AsSbNP in P3m1 | WC | electronic DOS in a window of about ±0.2 eV centered on the Fermi energy: 0.314 states/eV per atom | avg. Fermi velocity vF: 5.484 10⁵ m/s
Na2HgGeO4 in Pmm2, 3 GPa | PBEsol | volume: 11.6 Å³/atom
InBBi2 in R3m | LDA | volume: 26.3 Å³/atom
CrHfN2 in P4/mmm | PET-OMat-S (machine-learned potential) | shear modulus (VRH average): 127.5 GPa | Young's modulus E in the Hill approximation: 320.3 GPa | c11: 399.5 GPa | c12: 147.5 GPa | c13: 105.2 GPa | c33: 456.8 GPa
TlNbS3 in Pnma | MACE-MPA-0 (machine-learned potential) (remark: doubtful: it relaxed to a cell whose proportions differ from the given one's by over 8%) | incompressibility: 29 GPa
La2BAlO6 in P4/mmm | PET-OMat-S (machine-learned potential) | volume: 10.3 Å³/atom
rock salt indium arsenide in Fm-3m | PET-MAD-S 1.6 (machine-learned potential) | volume: 23.0 Å³/atom; vs measured: InAs (F-43m): volume = 27.79 Å³/atom (diffraction)
AlB2N3 in Cm, +2.4% equibiaxial strain in (001) | LDA | volume: 9.0 Å³/atom
Ge2SiP3, sheet, +4.5% biaxial strain in its plane | HSE06@PBE | E_vac − E_CBM: 4.11 eV
VPtS4 in P2/m, 2 GPa | r2SCAN+D3(BJ) | electronic DOS in a window of about ±0.2 eV centered on the Fermi energy: 0.441 states/eV per atom | spin polarization P close to the Fermi level: 60.59 % | largest atomic spin magnetic moment: 1.216 μ_B
Li2Zn2GaSb in Pm, -3.6% equibiaxial strain in (001) | r2SCAN+rVV10 | electronic DOS in a window of about ±0.4 eV centered on the Fermi energy: 0.138 states/eV per atom
ordered Hg0.5Zn0.5S in P3m1 | SevenNet-l3i5 (machine-learned potential) | volume: 23.5 Å³/atom